Within r²SCAN+SOC, Hf3TiS5Se3 (P3m1) (remark: doubtful: it includes the strain energy of another functional's geometry) is found to have an E_form of -1.63 eV per atom. Within GGA-PBEsol, Bi₂Ge₂Te₅ (Cm) is found to have an E_form of -0.10 eV per atom. In the lab, Bi2Ge2Te5 (P-3m1) shows a formation enthalpy of -210 kJ/mol (powder, 298 K, EMF of concentration cells). Sr₂HfTiO₆ (strontium hafnium titanium oxide) (P4/mbm) was studied in GGA-PBEsol, where its E_form equals -3.31 eV per atom. Al2SiO5 (C2/c) was studied in GGA-PBEsol, where its E_form equals -2.98 eV per atom. Measurements on Al2SiO5 (sillimanite, Pnma) find a formation enthalpy of -2573.6 kJ/mol (298.15 K). Within GGA-PBE, RuNiAl2 (Fm-3m) is found to have an E_form of -0.68 eV per atom. InGa₃P₄ (indium gallium phosphide) (P3m1) was studied in PET-MAD-S 1.6 (machine-learned potential), where its E_form equals -0.45 eV per atom. PbCdTe₂ (lead cadmium telluride) (P3m1) was studied in GGA-PBEsol, where its E_form equals -0.20 eV per atom. Within SevenNet-l3i5 (machine-learned potential), TaNbSe₅ (tantalum niobium selenide) (I4mm) is found to have an E_form of -0.30 eV per atom. Within MACE-MPA-0 (machine-learned potential), PdP₂ (palladium diphosphide) (C2/c) is found to have an E_form of -0.44 eV per atom. GeO₈SiSn₂ (Pmmn) was studied in MACE-MPA-0 (machine-learned potential), where its E_form equals -1.97 eV per atom. Within revTPSS, HfZrW₂Si₂ (hafnium zirconium tungsten silicide) (P6̄2m) (remark: doubtful: it includes the strain energy of another functional's geometry) is found to have an E_form of -0.59 eV per atom. Within rSCAN, Sr₂PbTiO₆ (strontium lead titanium oxide) (P4mm) (remark: doubtful: it includes the strain energy of another functional's geometry) is found to have an E_form of -2.65 eV per atom.